Calculated properties

AsSeCl (space group C2/m), at 4 GPa | rVV10 (remark: without LO-TO splitting) | top optical phonon: 271 cm⁻¹
BaVO2H (space group P4/mmm, #123) | r2SCAN+rVV10 | volume: 12 Å³ per atom
TiAgAl2 (space group Fm-3m, #225) | PET-OMat-S (machine-learned potential) | lowest optical phonon at the zone centre (negative if imaginary): 147.5 cm⁻¹
Bi2Te5 (space group C2/m) | rVV10 | mean distance from Bi to its 3 nearest neighbours: 3.061 Å
CdSe (space group P3121) | AM05 | volume: 25 Å³ per atom [observed: CdSe (P63mc): volume 28.05 Å³/atom (diffraction)]
MnCdCl2 (space group C2/m, #12) | PBEsol | transverse speed of sound in a polycrystal: 1.218 km/s | elastic Debye temperature: 139.4 K
ZrAl2B6 (space group R-3m, #166) | PET-OMAD-S (machine-learned potential) | volume: 9 Å³ per atom
BiSb3Nb4O16 (space group P1, #1) | r²SCAN | density: 5.946 g/cm³ | mean distance to the nearest neighbour: 1.928 Å | lattice constant a: 5.541 Å | lattice constant b: 7.653 Å | lattice constant c: 8.130 Å | mean distance from Bi to its 6 nearest neighbours: 2.417 Å
CrAgTe4 (space group P2/m, #10) | PBEsol (remark: not the ground state) | energy of formation: -0.1 eV per atom
Pt3Cd (space group Pm-3m, #221), -1.6% (001) biaxial strain | PET-MAD-S 1.6 (machine-learned potential) | volume: 16 Å³ per atom
HfFe3Al2 (space group Cmmm) | MACE-MPA-0 (machine-learned potential) | volume: 13 Å³ per atom
PdAg5 (space group Cmmm, #65), +1.6% (100) biaxial strain | r2SCAN+D3(BJ)-ATM | density of states within about 0.2 eV of the Fermi level: 0.252 states/eV per atom | energy relative to the unstrained cell: 2.577 meV/atom | mean in-plane stress, positive in tension: 1.499 GPa
SnHg4Se2Te3 (space group R3m) | HISS | volume: 27 Å³ per atom
CoV (space group Pm-3m, #221) | r²SCAN | volume: 12 Å³ per atom
LiCaCl3 (space group R3c, #161) | r2SCAN+D3(BJ)-ATM (remark: doubtful) | mean electron mass: 1.66 electron masses
Mg2Pd3Sn (space group P-3m1, #164) | r²SCAN | resistivity times mean free path, ρλ (along c): 10.45 10⁻¹⁶ Ω m²
BaAgSb (space group P-6m2) | PBEsol (remark: without LO-TO splitting) | top optical phonon: 158 cm⁻¹
SrSnPbTe3 (space group Imm2) | SCAN+rVV10 | hole mass (harmonic mean over directions): 0.173 m_e
Ba2Ag3In (space group Cm) | PBEsol | bulk modulus: 40 GPa
InAl4SbAs4 (space group R3m), +0.5% biaxial strain in the (11-20) plane | HSEsol+SOC | computed band gap: 1.1 eV
CrGa2O4 (space group P-3m1) | rVV10 | elastic constant C13: 48.16 GPa | elastic constant C33: 71.10 GPa | elastic constant C44: 32.40 GPa | largest spin moment on one atom: 2.909 μB | Poisson's ratio (Hill average): 0.322
ordered Ti2Mo0.5W0.5C2 (space group Pm, #6), -0.75% (001) biaxial strain | r²SCAN (remark: without LO-TO splitting) | top optical phonon: 722 cm⁻¹
ScZrRuCo (space group P4mm, #99), -1.2% (100) biaxial strain | PBEsol | volume: 16 Å³ per atom
Hf2ZrIr6Pt3 (space group C2/m, #12), +1.5% (001) biaxial strain | PET-OMat-S (machine-learned potential) | lowest optical phonon at the zone centre (negative if imaginary): 81.37 cm⁻¹